Formula  Symmetry  Method  Remark  Average volume per atom [Å^3/atom]  experiment
K<sub>2</sub>NbBr<sub>2</sub>I<sub>4</sub>  C2/m  r²SCAN  -  38  -
Ga4N3As  Cm  PET-MAD-S 1.6 (machine-learned potential)  -  14  -
Am4As3P  Pm-3m  PBEsol  -  24  -
La<sub>3</sub>Pd<sub>2</sub>Ge<sub>4</sub>  C2/m  PBEsol  -  22  -
MnRuBi<sub>3</sub>P  Pm  PBEsol  not the ground state  21  -
K<sub>2</sub>NaP  P6<sub>3</sub>mc  SevenNet-0 (machine-learned potential)  -  32  -
Li<sub>3</sub>NdBi<sub>2</sub>  P-3m1  r²SCAN  -  24  volume 23.26 Å³/atom (200 K, diffraction)
Ca3Cd4  Immm  PET-MAD-S 1.6 (machine-learned potential)  -  28  -
Cd4SeS3  Amm2  Stillinger-Weber (force field)  -  26  -
Cr<sub>3</sub>Pd<sub>2</sub>  I4/mmm  r²SCAN  -  13  -
SnGeSiO<sub>6</sub>  P312  PBEsol  -  10  -
Ca2Ir2RuAu  C2/m  r2SCAN+rVV10  -  18  -
LaTl<sub>2</sub>BiSe<sub>4</sub>  P2/m  PET-OMat-S (machine-learned potential)  -  32  -
IrAsTe  Pca2<sub>1</sub>  r2SCAN+D3(BJ)  -  20  -
NiPO4  I41md  r²SCAN  -  9  -
FeRh<sub>4</sub>PtGa<sub>2</sub>  P4/mmm  r²SCAN  doubtful  14  -
YScCSe  P6<sub>3</sub>mc  r²SCAN  -  18  -
Al<sub>8</sub>C<sub>2</sub>S<sub>5</sub>O<sub>3</sub>  P1  MACE-MPA-0 (machine-learned potential)  -  16  -
LaYMg4Cd2  P4/mmm  PBEsol  -  23  -
AgCuCdGeSe<sub>4</sub>  C2  PBEsol  -  24  -
Pd<sub>4</sub>Au<sub>5</sub>  I4/mmm  SevenNet-l3i5 (machine-learned potential)  -  17  -
Cr2Co2NiPt3  Fmmm  HSE06  doubtful: the cell isn't fully relaxed  14  -
CuNbO<sub>3</sub>  P-1  r²SCAN  -  12  CuNbO3 (C2/m): volume 13.54 Å³/atom (diffraction)
SnGe<sub>4</sub>STe<sub>4</sub>  Cm  PBEsol  -  26  -
CrPd<sub>8</sub>  I4/mmm  PET-OMat-S (machine-learned potential)  not the ground state  15  -
Mn<sub>4</sub>Co<sub>5</sub>Cu<sub>3</sub>Al<sub>4</sub>  P-43m  PBEsol  -  12  -
ZrW<sub>2</sub>  P6<sub>3</sub>/mmc  HSE06  -  18  ZrW2 (Fd-3m): volume 18.40 Å³/atom (diffraction)
KPdH  Cmcm  r²SCAN  -  22  -
AlLiSe2  Pna2_1, #33  PET-OMAD-S+D3(BJ) (machine-learned potential)  -  22  -
HfZr<sub>5</sub>Au<sub>2</sub>N<sub>2</sub>  I4/mmm  PET-OMat-S (machine-learned potential)  -  18  -
YSc<sub>2</sub>Hf<sub>3</sub>Ir<sub>6</sub>  Immm  r²SCAN  -  17  -
Ti<sub>3</sub>In  Pm-3m  PET-OMAD-S (machine-learned potential)  -  17  -